Calculated properties

r2SCAN+rVV10 predicts that Ag2HgSnTe4 (I-42m) has a volume of 29.4 Å3/atom. r2SCAN gives NbW (P4/nmm) a r2SCAN resistivity of a square wire of width 8 nm at 300 K of 15.1 micro-ohm cm. r2SCAN predicts that CaYNiH₅ (P2₁/m) has a volume of 10.1 Å3/atom. r2SCAN+rVV10 gives KBiS₂ (P6₃/mmc) a volume of 26.9 Å3/atom. Experiment gives KBiS2 (R-3m) a volume of 27.18 Å³/atom (293 K, diffraction). r2SCAN, static, by perturbation theory predicts that RbAl(SO₃)(OH)₂ (Ama2) has a powder average of the second-order non-linear coefficient d at zero frequency of 0.25 pm/V and a maximum co-polarised NLO coefficient d in the static limit of 0.55 pm/V. r2SCAN+rVV10 gives Hg₃SbO₂F₆ (R3̄m) a magnetization M of 0.00 μ_B/atom. r2SCAN gives SiSeS (I2₁2₁2₁) a volume of 24.4 Å3/atom. r2SCAN+rVV10 predicts that Li₂CeIBr₅ (Cm) has a ρ_calc of 4.21 g/cm^3, an E_compound − E_competing phases of 68 meV/atom and an E_coh of 3.50 eV atom⁻¹. HSE06 predicts that TaPtTl (F4̄3m) has a theoretical band gap of 1.33 eV. r2SCAN gives Os₅Ir₄C (P6̄m2) a ΔHf of 0.16 eV atom⁻¹. r2SCAN+rVV10 gives Bi₂SnSe₄ (R3m) a magnetization M of 0.00 μ_B/atom. HSE06+D3 gives CuSi2P3 (Cc) a magnetization M of 0.00 μ_B/atom. r2SCAN predicts that Ca2In5Si (P4/mmm) has a volume of 24.5 Å3/atom. r2SCAN gives perovskite BiRhO₃ (remark: without LO-TO splitting) a highest optical phonon frequency at Γ of 583 cm⁻¹. r2SCAN gives BaCuScTe3 (Cmcm) a ΔHf of -1.36 eV atom⁻¹. PBEsol gives Ca₂MgCu₂ (Immm) a lowest principal resistivity ρ_min at 300 K (phonon scattering only) of 9.42 micro-ohm cm, a ratio of the largest to the smallest principal resistivity of 1.79 and an electrical resistivity of a square nanowire 8 nm wide at 300 K of 19.8 micro-ohm cm.